Simulation summary

When HfZrN₂F₂ [P-4m2, No. 115] (ε_[110] = +2%, uniaxial) is calculated with PET-MAD-S 1.6 (machine-learned potential), the volume is 12 Å³/atom.
When MgO [F-43m] is calculated with r2SCAN meta-GGA, the volume is 12 Å³/atom. Experimentally, MgO (Fm-3m) has a volume of 9.34 Å³/atom (diffraction).
We ran MACE-MPA-0 (machine-learned potential) on MgCdZnO3 [Cm] (at 8 GPa) and found that its volume is 13 Å³/atom.
We ran PET-OMat-S (machine-learned potential) on Mg₁₀InPb [P-62m, No. 189] and found that its volume is 24 Å³/atom.
We ran SevenNet-l3i5 (machine-learned potential) on HfTaCSi [R3m] and found that its volume is 15 Å³/atom.
When KInTi2O6 [P4/mmm] (at 5 GPa) is calculated with DFT (PBEsol), the volume is 11 Å³/atom.
We ran SevenNet-l3i5 (machine-learned potential) on KBiRu₂O₆ [Imm2, No. 44] (ε_[001] = -1.5%, uniaxial) and found that its volume is 12 Å³/atom.
When ordered In₀.₇₅Al₀.₂₅P [Pmm2, No. 25] is calculated with DFT (PBE), the volume is 25 Å³/atom.
When Fe3AlO6 [R3] (+0.8% uniaxial strain along [0001]) is calculated with SevenNet-l3i5 (machine-learned potential), the volume is 10 Å³/atom.
We ran DFT-LDA on CoNi₃GeSi₃ [Pm, No. 6] and found that its volume is 12 Å³/atom.
When La₂FeAlO₆ [P4/mmm, No. 123] is calculated with SevenNet-l3i5 (machine-learned potential), the volume is 12 Å³/atom.
When tetragonal LaOBiS₂ is calculated with MACE-MPA-0+D3(BJ) (machine-learned potential), the volume is 22 Å³/atom.
We ran r2SCAN meta-GGA on rock-salt NbC [Fm-3m] and found that its volume is 11 Å³/atom. In experiments on it, the volume is 11.16 Å³/atom (diffraction).
When Cu₂InGaO₄ [P-3m1, No. 164] (-2.4% biaxial strain parallel to (0001)) is calculated with MACE-MPA-0 (machine-learned potential), the volume is 12 Å³/atom.
We ran rev-vdW-DF2 on 1T-PtSe2 [P-3m1] and found that its volume is 21 Å³/atom. Experiment gives it a volume of 20.18 Å³/atom (diffraction).
We ran PET-OMat-S (machine-learned potential) on Ti₂CoCu [P4mm, No. 99] and found that its volume is 14 Å³/atom.